Simulation summary

PBE gives the (11-20) facet of GeC (germanium carbide) (R-3m) (4.9 Å thick film) a WF of 4.67 eV.

optB88-vdW predicts that the ordered Zr0.5Ti0.5O2(010) surface (P21212) (12.8 Å thick film) has a calculated minimum vertical band gap of 2.686 eV. In experiments on bulk Zr0.5Ti0.5O2 (alloy, Pbcn), the band gap is 3.65 eV (diffuse reflectance at room temperature).

rVV10 predicts that a 2D sheet of ordered Sn0.5Ge0.5Bi2Te4 (C2/m) (2L) has a conduction band minimum below the vacuum level of 4.56 eV.

PBE gives the (110) surface of YPbPS (P4/mmm) (11.5 Å film) (remark: doubtful: it includes the strain energy of another functional's geometry) a surface energy γ of 0.41 J m-2.

PET-OMat-S+D3(BJ) (machine-learned potential) predicts that Al4GaInP6 (P3m1) has a formation energy from the elements of -0.47 eV per atom.

PBEsol predicts that the (001) surface of cubic Na3SbSe4 (I-43m) (18.5 Å film) has a surface energy γ of 0.25 J m-2.

PBE gives a neutral N vacancy (site 2 of 4) in ZnIn6GeN8 (P3m1) (32-atom cell, from the pure elements) a ΔEf of 1.73 eV.

PBE predicts that the Al4La(100) surface (I4/mmm) (8.7 Å thick film) has an average distance from each atom to its closest neighbor of 2.778 Å, a film thickness (nucleus to nucleus) of 6.880 Å and a shortest interatomic distance of 2.582 Å.

PBEsol gives PSnSr (P4/nmm) an electronic density of states near the Fermi level (within about 0.2 eV) of 0.264 states/eV per atom.

PBE0@PBE predicts that the (11-20) facet of NaNbO3 (sodium metaniobate) (R3c) (11.0 Å thick film) has a conduction band minimum below the vacuum level of 2.94 eV.

MACE-MPA-0 (machine-learned potential) predicts that MoGeSi (I4mm) has an incompressibility of 189 GPa.

LAK gives ordered Sn0.1875Si0.1875Ge0.625 (Imm2) a calculated bandgap energy of 0.00 eV.